First-principles data

Sr<sub>4</sub>Mg<sub>4</sub>GaSiSn<sub>2</sub> (Pm); r2SCAN+rVV10; volume: 28.2 Å³ per atom
KBaBi (P63/mmc); DFT (r2SCAN); volume: 41.0 Å³ per atom
ordered Cs<sub>0.5</sub>K<sub>0.5</sub>CdSb (P-3m1); r2SCAN+SOC; volume: 37.6 Å³ per atom
NbW<sub>2</sub> (Cmmm); PET-MAD-S 1.6 (machine-learned potential); volume: 16.6 Å³ per atom
Na<sub>2</sub>LaSbTe<sub>4</sub> (P2/m); HSEsol; volume: 32.3 Å³ per atom
Hf<sub>2</sub>NiAsP (P6<sub>3</sub>/mmc); DFT (r2SCAN); volume: 16.2 Å³ per atom
FeAl3 (P42/mnm); EAM (force field); volume: 17.8 Å³ per atom
Ca<sub>2</sub>RhIn<sub>3</sub> (P6<sub>3</sub>/mmc); PET-OMat-S (machine-learned potential); volume: 23.9 Å³ per atom
ScMo<sub>2</sub>Al<sub>4</sub> (I4/mmm); hybrid DFT (HSE06); volume: 16.4 Å³ per atom
BiInO3 (Pna21); hybrid DFT (HSE06); volume: 14.2 Å³ per atom; vs observed: volume 13.99 Å³/atom (diffraction)
MgO2 (Pa-3); r2SCAN+D3(BJ)-ATM; volume: 9.3 Å³ per atom
MgFeO<sub>2</sub> (P4/mmm); DFT (r2SCAN); volume: 9.6 Å³ per atom
Ti6TeSe (Pm-3); SG4; volume: 16.1 Å³ per atom
KRbSn2O3 (R-3m); MACE-MPA-0 (machine-learned potential); volume: 23.8 Å³ per atom
CaCo<sub>2</sub>Si<sub>2</sub> (I4/mmm); PET-OMat-S (machine-learned potential); volume: 15.0 Å³ per atom
BaIrRhCu (R3m); DFT (r2SCAN); volume: 22.7 Å³ per atom